First-principles data

At the PBEsol level, Ga$_{2}$NSb (P3m1, #156) (P = 5 GPa) shows a density of states N(E) averaged over approximately E$_{F}$ ± 0.2 eV of 0.233 states/eV per atom and an average band velocity magnitude at E$_{F}$ of 9.372 10⁵ m/s. According to LDA, Li$_{4}$NbO$_{4}$ (I4/m, #87) (remark: doubtful: it includes the strain energy of another functional's geometry) has a formation energy from the elements of -2.4 eV atom⁻¹. At the GFN1-xTB (tight binding) level, niobium diselenide (R-3m, #166) shows a mean atomic volume of 17 Å3/atom. Experiment gives NbSe2 (P-6m2) a volume of 22.24 Å³/atom (diffraction). At the r2SCAN level, CdSbS$_{2}$Br (C2/m, #12) shows a lowest ω$_{opt}$(Γ) (< 0 if imaginary) of 29.25 1/cm, an average electronic part of the relative permittivity of 7.255 and a static refractive index n(0) averaged over directions of 2.693. At the GFN1-xTB (tight binding) level, WMoS$_{3}$Se (P3m1, #156) ((0001) biaxial strain, ε = +1.2%) (remark: doubtful: it relaxed to a cell whose proportions differ from the given one's by over 8%) shows a mean atomic volume of 18 Å3/atom. At the r2SCAN level, HfZr$_{6}$TiN$_{8}$ (P2/m, #10) ([010] axis strained uniaxially by +3%) shows a mean atomic volume of 12 Å3/atom. According to r2SCAN, SnSiGe2O8 (P-1) has a mean atomic volume of 10 Å3/atom. According to SevenNet-0 (machine-learned potential), In3Cu5O4 (Cm) has a formation energy from the elements of -0.5 eV atom⁻¹. According to PBEsol+D3(BJ), diamond cubic tin has a Poisson's ratio (Hill) of 0.292, an estimated Vickers hardness (empirical correlation) of 3.334 GPa, a longitudinal sound speed in the polycrystalline material of 3.588 km/s, a transverse elastic wave velocity in the polycrystal of 1.946 km/s and a Debye temperature derived from elastic moduli of 199.9 K. In the lab, it shows a Debye temperature of 210 K (gray, calorimetric, low-temperature limit). In the lab, Sn (I41/amd) shows a Poisson's ratio of 0.34 (298 K) and a longitudinal speed of sound of 3.32 km/s (293 K, isotropic solid). In the lab, Sn (body-centred tetragonal, I41/amd) shows a Knoop hardness of 7 kgf/mm². In the lab, Sn (β-Sn (white), I41/amd) shows a transverse speed of sound of 1650 m/s (293 K). According to MS2, a nanosheet of WSSe (remark: doubtful) has an ionization energy of 5.9 eV. According to optB88-vdW, W$_{2}$MoReSe$_{8}$ (Pm, #6) (remark: doubtful: it includes the strain energy of another functional's geometry) has a formation energy from the elements of -0.4 eV atom⁻¹. At the PBEsol level, a sheet of Sc2Se3 shows an ionization energy of 5.8 eV. According to rev-vdW-DF2, VOCl (Pmmn) has a mean atomic volume of 16 Å3/atom. When it is measured, the volume is 16.44 Å³/atom (diffraction). At the PBEsol level, MgCdZn$_{2}$O$_{4}$ (P3m1, #156) (under uniaxial strain of -3% in the [1-100] direction, other dimensions fixed) shows a m$_{e}$* of 0.14 m₀. At the WC level, Heusler LiAg$_{2}$In (remark: without LO-TO splitting) shows a highest-frequency Γ mode without LO–TO splitting of 310 1/cm. At the PBE level, MoCTe (Cmc2$_{1}$, #36) shows a density of states N(E) averaged over approximately E$_{F}$ ± 0.2 eV of 0.526 states/eV per atom. At the PBE level, CdZnC4N4S4 (I-4) shows a reciprocal of the direction-averaged inverse hole effective mass of 4.445 m₀. At the LDA level, W$_{3}$MoTe$_{8}$ (Pm, #6) shows a density of states N(E) averaged over approximately E$_{F}$ ± 0.4 eV of 0.324 states/eV per atom. At the PET-MAD-S 1.6+D3(BJ) (machine-learned potential) level, RbCs4F3Br2 (P4/mmm) (remark: without LO-TO splitting) shows a highest-frequency Γ mode without LO–TO splitting of 210 1/cm. At the LDA level, zinc oxide (F-43m, #216) shows a compression modulus of 163 GPa. As measured, ZnO (wurtzite (B4), P63mc) has a bulk modulus of 144 GPa (ultrasonic pulse technique). At the r2SCAN level, Ba$_{3}$HfSn$_{2}$O$_{9}$ (P4/mmm, #123) shows a m$_{e}$* of 0.28 m₀. According to PET-OMAD-S (machine-learned potential), NbMoN$_{2}$ (P6$_{3}$/mmc, #194) ((0001) biaxial strain, ε = -3%) has a mean atomic volume of 10 Å3/atom. According to LDA, holmium antimonide (Fm-3m, #225) has a net magnetic moment μ of 2.0 μB/atom. At the PBEsol level, TiNbCo4Al2 (Pmm2) shows an a-axis lattice constant of 3.648 Å, a unit-cell parameter b of 3.842 Å, a lattice parameter c of 7.152 Å, a volumetric mass density of 7.131 g cm⁻³, an average nearest-neighbor distance of 2.471 Å and a min. Ti–1NN distance of 2.381 Å. At the PET-MAD-S 1.6 (machine-learned potential) level, NbMo$_{3}$N$_{4}$ (P-6m2, #187) shows a G$_{VRH}$ of 164.6 GPa, a Hill-averaged Young's modulus of 409.0 GPa, an elastic stiffness c11 of 432.1 GPa, an elastic stiffness c12 of 167.8 GPa, an elastic stiffness c13 of 156.3 GPa and an elastic stiffness c33 of 569.9 GPa. At the PBEsol level, NbPt$_{2}$ (Immm, #71) shows a lowest ω$_{opt}$(Γ) (< 0 if imaginary) of 107.5 1/cm. According to PBE, PbPtH6 (R-3m) has a theoretical energy band gap of 0.0 eV. According to PBEsol, YIn$_{2}$AlO$_{6}$ (R3, #146) ([0001] axis strained uniaxially by +0.8%) has a mean atomic volume of 12 Å3/atom. According to rigid-ion Morse (force field), calcium orthostannate (Pbam, #55) ([001] axis strained uniaxially by -1%) has a lowest ω$_{opt}$(Γ) (< 0 if imaginary) of 94.02 1/cm. According to PBE, RuPd$_{2}$Ni$_{3}$Si$_{3}$ (Amm2, #38) ((001) biaxial strain, ε = +3%) has a theoretical energy band gap of 0.0 eV. At the SevenNet-0 (machine-learned potential) level, InGa$_{4}$Al$_{3}$N$_{8}$ (Cm, #8) ([001] axis strained uniaxially by +1%) shows a mean atomic volume of 12 Å3/atom. At the HSE06 level, SrCeO3 (P3m1) shows a theoretical E$_{g}$^dir of 3.551 eV.